Ti₉N [#164] by r2SCAN → magnetization M 0.00 μB/atom
Bi₅MnLa₃ [#193] by r²SCAN+DMFT at 600 K with a fixed double counting, paramagnetic → paramagnetic DMFT band gap 0.0 eV, maximum root-mean-square z component of the instantaneous local moment in DMFT 3.84 μB, max. long-lived local moment mz (DMFT, PM phase) 3.72 μB
iron(III) oxide [#7] by r²SCAN+U → B0 170 GPa; vs experimental value: Fe2O3 (corundum type (alpha), R-3c): bulk modulus = 202.7 GPa (ceramic, ultrasonic)
Ag₃Ge₂ [#74] by r2SCAN → magnetization M 0.00 μB/atom
AlB₃C₃ [#62] by r2SCAN → cell volume per atom 8.9 Å3/atom
SnLa₂O₅ [#2] by r²SCAN+rVV10 → cell volume per atom 14.4 Å3/atom
EuCs₂O₂ [#2] by r2SCAN (remark: the magnetic order is undecided) → magnetization M 1.27 μB/atom
Ta₇OsNi₁₂Te₁₂ [#10], (001) facet, spin-paired calculation by r²SCAN+rVV10 → E_surf 0.20 J m-2
CuAgI₂ [#122] by the relaxation of a second structure type (r²SCAN+rVV10) → DFT-calculated bandgap of the α-NaFeO₂-type phase 0.34 eV
BaGeO2(SO4) [P21] by r2SCAN → cell volume per atom 14.8 Å3/atom
Rh₂GaFeO₆ [#187] by r²SCAN+U → shear modulus 91 GPa, Young's modulus of elasticity 239 GPa
copper germanate [#9] by r²SCAN+U → shear modulus 72 GPa, Young's modulus of elasticity 194 GPa
SiI₂F₂ [#42], (100) facet by r2SCAN → ionization potential 7.38 eV
Bi2Sb2TeSe5 [P-1] by HSE06 → calculated Eg 0.71 eV
Ba₃B₂ [#193] by r2SCAN → cell volume per atom 42.8 Å3/atom
BiLiO₂ [#9] by optB86b-vdW → cell volume per atom 14.7 Å3/atom; vs experimental value: BiLiO2 (Ibam): volume = 14.51 Å³/atom (diffraction)
Mn2Ir2Al [I4/mmm], double counting: fixed, kelvin: 600 by r²SCAN+DMFT at 600 K with a fixed double counting, paramagnetic → paramagnetic DMFT band gap 0.0 eV, maximum root-mean-square z component of the instantaneous local moment in DMFT 3.71 μB
Ni4Pd [I4/mmm], (103) surface by r²SCAN+rVV10 → E_vac − EF 4.65 eV
C₂₀H₂O₁₀N₂₀Se₁₈ [#2] by r²SCAN+D4 → shear modulus 4 GPa
hafnia [#12] by r2SCAN → calculated Eg 5.48 eV; vs experimental value: HfO2 (phase not stated): band gap = 6.0 eV
Mo₂GaFeMg₂O₈ [#51] by r²SCAN+U → shear modulus 76 GPa, Young's modulus of elasticity 200 GPa
Fe₂ScSmSi₂ [#129], spin-paired calculation by r2SCAN → ρ_calc 5.91 g cm⁻³, electronic density of states at the Fermi level N(EF) 0.756 per eV per atom
Cu₂Se₃ [#12] by r²SCAN+rVV10 → magnetization M 0.00 μB/atom
VSr₂O₄F [#2] by r²SCAN+rVV10 → ρ_calc 4.25 g cm⁻³, ΔE vs. competing phases 39 meV atom⁻¹, atomisation energy per atom 5.99 eV/atom
ZrAl3-type Pd3Tl [I4/mmm] by r2SCAN → ρ_calc 13.15 g cm⁻³, ΔE vs. competing phases -30 meV atom⁻¹, atomisation energy per atom 3.84 eV/atom, electronic density of states at the Fermi level N(EF) 0.20 per eV per atom
InSn2Sb [Pmma] by HSE06 with spin-orbit coupling → bandgap calculated using HSE06 with SOC 0.00 eV, signed inversion gap at the HSE06 level (positive if normal, negative if inverted) -1.17 eV
PCl5 [P4/nmm], (101) surface by r²SCAN+rVV10 (remark: perhaps lowered by a distortion) → E_surf 0.22 J m-2
AlNaK₂H₆ [#225] by r2SCAN → magnetization M 0.00 μB/atom
Sn₃InCaCs₃ [#62] by r2SCAN → cell volume per atom 49.7 Å3/atom
antimony(III) telluride [#62] by r²SCAN+rVV10 → ρ_calc 6.18 g cm⁻³, ΔE vs. competing phases 29 meV atom⁻¹, atomisation energy per atom 2.72 eV/atom; vs experimental value: Sb2Te3 (R-3m): cohesive energy = 2.53 eV per atom (heats of formation); Sb2Te3 (tetradymite, R-3m): density = 6.44 g/cm³
ordered Hg₀.₂₅Cd₀.₇₅S [#221] by r²SCAN+rVV10 → ρ_calc 6.86 g cm⁻³, ΔE vs. competing phases 69 meV atom⁻¹, atomisation energy per atom 2.71 eV/atom, electronic density of states at the Fermi level N(EF) 0.13 per eV per atom
hexagonal InFeO₃ [#194] by r²SCANh → calculated Eg 2.57 eV